First-principles data

According to PET-OMAD-S (machine-learned potential), AlB2P2As (Imm2) (-3% uniaxial strain along [010]) has a volume of 15 Å³/atom. At the GGA-PBEsol level, BaAlSi (P-6m2) (-0.5% biaxial strain parallel to (0001)) shows a volume of 27 Å³/atom. According to GGA-PBEsol, CaCu5-type GdCu5 has a volume of 14 Å³/atom. Measurements on it find a volume of 15.02 Å³/atom (diffraction). At the MACE-MPA-0 (machine-learned potential) level, TiSi2C2Sn (P3m1) (at 2 GPa) shows a volume of 14 Å³/atom. According to GGA-PBEsol, Hf3MoC4 (R-3m) (+2.25% biaxial strain parallel to (0001)) has a volume of 12 Å³/atom. At the GGA-PBE level, ZnSn2GeO4 (Cm) (+2.4% biaxial strain in the (100) plane) shows a volume of 18 Å³/atom. At the GGA-PBE level, ZnMn2Se4 (Fd-3m) (+2.4% biaxial strain parallel to (001)) shows a volume of 22 Å³/atom. According to GGA-PBE, GeSb2Se2Te2 (Imm2) has a volume of 31 Å³/atom. According to GGA-PBEsol, Si5C4Ge (R3m) (under an applied pressure of 2.5 GPa) (remark: doubtful: the cell's symmetry or starting geometry may have kept it from a lower structure) has a volume of 12 Å³/atom. At the GGA-PBEsol level, Zr3VC4 (Pm-3m) (+1% biaxial strain parallel to (110)) shows a volume of 12 Å³/atom. At the SevenNet-l3i5 (machine-learned potential) level, Cr3TlTe3 (P63/m) shows a volume of 24 Å³/atom. According to PBE+U, PdCo2F6 (Cmce) has a volume of 13 Å³/atom. At the DFT-LDA level, Cu2CoSnSe4 (Fmm2) shows a volume of 21 Å³/atom. As measured, Cu2CoSnSe4 (I-42m) has a volume of 22.72 Å³/atom (diffraction). At the PET-OMat-S (machine-learned potential) level, HfNb2TiO8 (Cmm2) shows a volume of 12 Å³/atom. According to EAM (force field), Co2NiCu2 (Imm2) (-0.5% biaxial strain parallel to (010)) has a volume of 11 Å³/atom. At the PET-OMat-S (machine-learned potential) level, α-Ti shows a volume of 17 Å³/atom. Experiment gives Ti (P63/mmc) a volume of 17.66 Å³/atom (diffraction). According to LAK, α-FeSi2 has a volume of 12 Å³/atom. In experiments on FeSi2 (P4/mmm), the volume is 12.47 Å³/atom (diffraction). At the PET-MAD-S 1.6 (machine-learned potential) level, Cd6SeTe5 (P-3m1) shows a volume of 27 Å³/atom. According to GGA-PBEsol, La3Al3N2O6 (Cm) (-3% axial strain in the [010] direction) has a volume of 15 Å³/atom. According to GFN1-xTB (tight binding), In2Ga3N5 (R3m) (-2.4% biaxial strain in the (0001) plane) has a volume of 14 Å³/atom. According to GGA-PBE, Ti4MoCN4 (R3m) has a volume of 10 Å³/atom. According to rev-vdW-DF2, W2Sn2S5Te3 (P3m1) (+1% biaxial strain parallel to (0001)) has a volume of 23 Å³/atom. According to GGA-PBEsol, Ta3Nb2C5 (C2/m) has a volume of 11 Å³/atom. According to GGA-PBE, Ca2SbF (R-3m) has a volume of 25 Å³/atom. According to GGA-PBE, In2GaAlO6 (P-6m2) (under an applied pressure of 6 GPa) has a volume of 11 Å³/atom. According to PBE+U, Eu2Au12As6P (P-3) has a volume of 21 Å³/atom. At the GGA-PBEsol level, Ru (Im-3m) shows a volume of 14 Å³/atom. In the lab, Ru (P63/mmc) shows a volume of 13.55 Å³/atom (diffraction). At the MACE-MPA-0 (machine-learned potential) level, YLuTa2O8 (C2) (+3% uniaxial strain along [010]) shows a volume of 13 Å³/atom. According to RPBE, Ba4AlSn3 (Pmm2) (+2.4% biaxial strain in the (001) plane) has a volume of 43 Å³/atom. According to PET-MAD-S 1.6+D3(BJ) (machine-learned potential), Hf2ZrSe6 (P-31m) has a volume of 25 Å³/atom. At the PBEsol+D3(BJ) level, Na2S (Fm-3m) shows a volume of 22 Å³/atom. In experiments on it, the volume is 23.39 Å³/atom (diffraction). At the PET-OMat-S (machine-learned potential) level, PdIrSi (P-62m) shows a volume of 14 Å³/atom.